Computed values

* fcc cobalt, fcc (A1) input geometry: r2SCAN meta-GGA net moment 1.8 μB/atom; vs measured: saturation moment per atom 1.8 μB (fcc)
* Sr2ZrRuO6 [I4/m], (001)-plane biaxial strain: +4.5%: TPSS net moment 0.2 μB/atom
* FePdNi6 [P4/mmm], (001)-plane biaxial strain: +1.5%: DFT (PBEsol) (remark: doubtful) net moment 0.8 μB/atom
* Pt2NiCu3 [P-3m1], (0001)-plane biaxial strain: +2%: DFT (PBEsol) net moment 0.2 μB/atom
* FePtNi [P3m1]: SCAN net moment 1.3 μB/atom
* Fe2Co2PtNi3 [Pmm2], -2.4% uniaxial strain along [100]: DFT (PBE) net moment 1.4 μB/atom
* rutile iron(II) fluoride, uniaxial strain ε = +2% along [100]: r2SCAN0 net moment 0.0 μB/atom; vs measured: FeF2 (amorphous): saturation moment per atom 1.3 μB (film, approximate; saturated at high field, below 21 K, magnetization)
* CrTiNbN3 [P-3m1], +3.6% uniaxial deformation along [0001], cell otherwise fixed: rSCAN net moment 0.4 μB/atom
* Fe4Pt5Ni7 [P-4m2]: DFT-LDA net moment 1.1 μB/atom
* TiAg [Pm-3m]: DFT (PBE) net moment 0.5 μB/atom
* L12 Ni3Pd, moments aligned ferromagnetically: r2SCAN meta-GGA net moment 0.7 μB/atom; vs measured: Ni0.75Pd0.25 (alloy, Fm-3m): saturation moment per atom 0.59 μB
* KCoNb2O7 [Pmc21]: r2SCAN meta-GGA net moment 0.0 μB/atom
* TiVI6 [P-31m], +0.5% uniaxial strain along [0001]: DFT-LDA net moment 0.3 μB/atom
* CoPt2Ni [Pmmm]: DFT (PBEsol) net moment 0.8 μB/atom
* CrPtS4 [P2/m], +1.5% uniaxial deformation along [001], cell otherwise fixed: DFT (PBE) net moment 0.4 μB/atom
* MnFe2PdNi2 [Cm], +2.4% biaxial strain parallel to (001), zero out-of-plane strain: DFT (PBEsol) net moment 1.7 μB/atom
* MnBr2 (manganese(II) bromide) [C2/m], (001)-plane biaxial strain: -0.8%: HSEsol net moment 0.0 μB/atom
* MnCl2 [C2/m], -2.4% biaxial strain in the (001) plane: HSE06 hybrid DFT net moment 0.0 μB/atom
* TiVO4 [P-421m], (001)-plane biaxial strain: +1.5%: DFT (PBE) net moment 0.2 μB/atom
* α-Sr2VO4 [I4/mmm]: DFT (PBEsol) net moment 0.1 μB/atom
* Ba5Fe4CO13 [Pm]: PBE+U net moment 0.0 μB/atom
* MgFeF4 [Cmmm], -2.25% uniaxial strain along [001]: B3LYP net moment 0.7 μB/atom
* CoF3 (cobalt trifluoride) [R-3c]: RPBE net moment 1.0 μB/atom
* RuCo3GeSi3 [R3], (0001)-plane biaxial strain: +1.5%: r2SCAN+rVV10 net moment 0.2 μB/atom
* CeAu4Si2 [Cmmm]: DFT (PBE) net moment 0.1 μB/atom
* Ca3VRuO7 [I4mm]: PBE+U net moment 0.0 μB/atom
* awaruite (FeNi3): AM05 net moment 1.2 μB/atom; vs measured: saturation moment per atom 1.2 μB (Cu3Au type, ordered, approximate)
* AgCrSeTe [R3m]: DFT (PBEsol) net moment 0.8 μB/atom
* Pd3Co3Si2Ge [Pm]: DFT-LDA net moment 0.2 μB/atom
* SrCaFeNbO6 [F-43m]: HSE06 hybrid DFT (remark: not the ground state) net moment 0.5 μB/atom
* LiMnPO4 [I-4]: PW91 net moment 0.7 μB/atom
* Mn2SnMoO7 [Cm], (001)-plane biaxial strain: +2%: DFT-LDA net moment 0.9 μB/atom